Simulation summary

* MoFeCdAl<sub>9</sub> (P-6m2): PET-OMat-S (machine-learned potential) polycrystalline shear modulus in the Voigt-Reuss-Hill approximation 17.05 GPa, VRH-averaged elastic modulus E 46.58 GPa, elastic constant C<sub>11</sub> 135.2 GPa, elastic constant C<sub>12</sub> 80.93 GPa, elastic constant C<sub>13</sub> 55.74 GPa, elastic constant C<sub>33</sub> 42.81 GPa
* TiWO<sub>5</sub> (I4mm): PET-OMAD-S (machine-learned potential) volume per atom 17 Å^3/atom
* Mn<sub>3</sub>PtCu<sub>2</sub>Sb<sub>3</sub> (P3m1): DFT-r2SCAN net spin moment 1.5 μB/atom
* InSbNi<sub>2</sub>O<sub>6</sub> (R3): DFT-PBEsol lattice parameter along the a axis 5.203 angstrom, lattice constant c 13.97 angstrom, calculated density 6.842 g/cm³, average distance from each atom to its closest neighbor 2.017 angstrom, shortest center-to-vertex distance in the O coordination polyhedron 2.001 angstrom, first-shell O bond distance (max.) 2.267 angstrom; vs experimental value: a = 5.216, c = 14.014 Å (ordered corundum derivative (Ni3TeO6 type), powder, hexagonal setting, quoted from earlier experiment)
* Al<sub>2</sub>PSb (P3m1), uniaxially strained by -1.5% along [11-20], zero transverse strain: DFT-PBEsol (remark: without LO-TO splitting) maximum zone-center phonon frequency (no LO-TO splitting) 417 cm⁻¹
* Al<sub>2</sub>BN<sub>3</sub> (P6<sub>3</sub>mc): BLYP harmonic mean of the directional hole effective masses 0.738 mₑ
* Bi<sub>2</sub>CrO<sub>6</sub> (I-42m): DFT-PBE formation energy from the elements -1.5 eV/atom
* MoReS4 (Cm): rev-vdW-DF2 electronic DOS in a window of about ±0.2 eV centered on the Fermi energy 0.463 states/eV per atom
* HfTaC<sub>2</sub> (P4/mmm): DFT-PBE electronic DOS in a window of about ±0.2 eV centered on the Fermi energy 0.267 states/eV per atom, ⟨v<sub>F</sub>⟩ 8.020 10⁵ m/s
* Cu<sub>2</sub>InGaO<sub>4</sub> (Pmma): DFT-PBE (remark: without LO-TO splitting) maximum zone-center phonon frequency (no LO-TO splitting) 693 cm⁻¹
* Mn<sub>4</sub>Se<sub>3</sub>Te (Pmm2), -1.2% axial strain in the [100] direction: MACE-MPA-0 (machine-learned potential) volume per atom 21 Å^3/atom
* Ge3Si3N8 (Pm), +3% uniaxial strain along [100], other dimensions held: DFT-PBE (remark: doubtful) energy difference ΔE with respect to the unstrained lattice 10.14 meV atom⁻¹, harmonic mean of the directional hole effective masses 1.253 mₑ
* Pt2Pd3Ge2Sn3 (P3m1): optB86b-vdW theoretical energy band gap 0.0 eV
* In<sub>4</sub>AlSb<sub>5</sub> (R3m): r²SCAN+D3(BJ) (remark: doubtful: it includes the strain energy of another functional's geometry) formation energy from the elements -0.2 eV/atom
* Ba2PS6Ta (R-3): PET-OMat-S (machine-learned potential) volume per atom 23 Å^3/atom
* Mn<sub>4</sub>PbO<sub>8</sub> (C2/m): PBE+U maximum local spin moment 4.340 μB
* Al<sub>2</sub>PAs (R3m), biaxially strained by +2.4% in the (0001) plane: PET-OMat-S (machine-learned potential) volume per atom 23 Å^3/atom
* HfTiB<sub>4</sub> (P6/mmm), +2.4% axial strain in the [0001] direction: DFT-r2SCAN average Poisson strain -0.375 %
* WMoSe<sub>4</sub>, two-dimensional crystal: DFT-HSE06 CBM depth below vacuum 3.5 eV
* Pd<sub>3</sub>Ni<sub>4</sub>Ge<sub>4</sub>Si (I4mm): DFT-PBEsol theoretical energy band gap 0.0 eV
* α-Ga2O3 (R-3c), +2% uniaxial strain along [0001]: HSE06@PBE theoretical smallest valence-to-conduction band gap at the same k-point 4.445 eV; vs experimental value: unstrained Ga2O3 (α (corundum), R-3c): smallest direct gap 5.3 eV
* Na2As2SnS6 (P-3): DFT-PBEsol lowest ω<sub>opt</sub>(Γ) (< 0 if imaginary) 62.31 cm⁻¹, direction-averaged optical dielectric constant 7.229, long-wavelength index of refraction (isotropic average) 2.689
* wurtzite indium(III) antimonide: AM05 bulk modulus B 41 GPa; vs experimental value: InSb (zincblende, F-43m): bulk modulus 47.4 GPa
* Cr<sub>2</sub>FeRuN (P4/mmm): DFT-PBE formation energy from the elements -0.1 eV/atom
* Na<sub>2</sub>PtO<sub>2</sub> (Immm): DFT (LDA) (remark: doubtful) harmonic mean of the directional hole effective masses 2.327 mₑ
* NiRu (Pm-3m), at 1.5 GPa: MACE-MPA-0 (machine-learned potential) volume per atom 12 Å^3/atom
* InGaN<sub>2</sub> (P3m1), pressurized to 6 GPa: DFT-PBEsol lattice parameter along the a axis 3.311 angstrom, lattice constant c 5.446 angstrom, calculated density 6.828 g/cm³, average distance from each atom to its closest neighbor 1.970 angstrom, shortest center-to-vertex distance in the Ga coordination polyhedron 1.902 angstrom, first-shell Ga bond distance (max.) 1.997 angstrom
* Pb<sub>3</sub>HfTi<sub>2</sub>O<sub>9</sub> (P4mm): PBEsol+U harmonic mean of the directional hole effective masses 0.594 mₑ
* hafnium titanate (Pmc2<sub>1</sub>), biaxially strained by -0.75% in the (100) plane: PET-OMAD-S (machine-learned potential) energy difference ΔE with respect to the unstrained lattice 0.380 meV atom⁻¹, mean biaxial stress (tension positive) -0.465 GPa
* VMoN<sub>2</sub> (P-6m2): MS2 electronic DOS in a window of about ±0.2 eV centered on the Fermi energy 0.482 states/eV per atom, ⟨v<sub>F</sub>⟩ 4.296 10⁵ m/s
* LaCo<sub>3</sub>B<sub>4</sub>O<sub>12</sub> (R32), biaxially strained by +1% in the (0001) plane: DFT-HSE06 theoretical smallest valence-to-conduction band gap at the same k-point 3.848 eV
* Zr3TiSi4 (Pm): DFT-PBEsol formation energy from the elements -1.0 eV/atom